In₂₄RhAs₇Se₂₄ (Cm, no. 8)
functional: r2SCAN+rVV10
calculated bandgap: 0.66 eV

Ca12Al14O33 (I-4), start: r²SCAN
functional: GW (G0W0@r2SCAN)
calculated bandgap: 4.02 eV
experiment: Ca12Al14O33 (C12A7, I-43d): band gap = 7.0 eV

α-europium(II) metaborate
functional: DFT-HSE06
calculated bandgap: 2.47 eV

YScO2(O2) (Cm)
functional: DFT-HSE06
calculated bandgap: 5.47 eV

CdI2-type VI2 (P-3m1)
functional: DFT-HSE06
calculated bandgap: 3.74 eV

Gd₂MoO₆ (C2/c, no. 15)
functional: r2SCAN+U
calculated bandgap: 2.49 eV
experiment: band gap = 3.28 eV (powder, absorption edge from reflection spectrum)

Ca₂MgO₃ (P3̄m1, no. 164)
functional: DFT-HSE06
calculated bandgap: 5.72 eV

WZ indium arsenide
functional: G0W0 with spin-orbit coupling
calculated bandgap: 0.30 eV
experiment: InAs (wurtzite, P63mc): band gap = 0.44 eV (nanostructure, 300 K, polarized photocurrent spectroscopy)

cubic PbZrO3 (Pm-3m)
functional: r2SCANh
calculated bandgap: 3.52 eV

CaBiO₃ (P2₁/c, no. 14)
functional: DFT-HSE06
calculated bandgap: 1.76 eV

Cs2S2O6 (P63mc)
functional: DFT-HSE06
calculated bandgap: 6.95 eV

Ba3Rh(CN)3 (P63/m)
functional: DFT-HSE06
calculated bandgap: 0.97 eV

cadmium pyrophosphate (P1̄, no. 2)
functional: DFT-HSE06
calculated bandgap: 4.82 eV

calcite-type aluminum orthoborate (R3̄c, no. 167)
functional: DD-RSH-CAM
calculated bandgap: 10.30 eV

Sr₄Zr₃TiO₁₂ (P1̄, no. 2)
functional: DFT-HSE06
calculated bandgap: 4.27 eV

CaCd₃Se₄ (P4̄3m, no. 215)
functional: DFT-HSE06
calculated bandgap: 2.13 eV

Al2TeS2 (I41md)
functional: an optimally tuned hybrid with spin-orbit coupling
calculated bandgap: 4.23 eV

VGa15Bi8P8 (C2)
functional: DFT-HSE06
calculated bandgap: 0.91 eV

SrCa₃O₄ (I4/mmm, no. 139)
functional: DFT-HSE06
calculated bandgap: 5.08 eV

LiGaI₃ (P2₁/m, no. 11)
functional: r2SCAN+rVV10
calculated bandgap: 2.71 eV

Fe2O(PO4) (C2/c)
functional: DFT-HSE06
calculated bandgap: 0.81 eV

ScMo₂O₆ (P4₂/mnm, no. 136)
functional: DFT-HSE06
calculated bandgap: 0.00 eV

Ag₂PdF₅ (C2/c, no. 15)
functional: DFT-r2SCAN
calculated bandgap: 1.11 eV

KBiP₂S₆ (P2₁, no. 4)
functional: DFT-HSE06
calculated bandgap: 3.06 eV
experiment: optical gap = 2.3 eV (give or take 0.1, at room temperature, by diffuse reflectance, on a powder)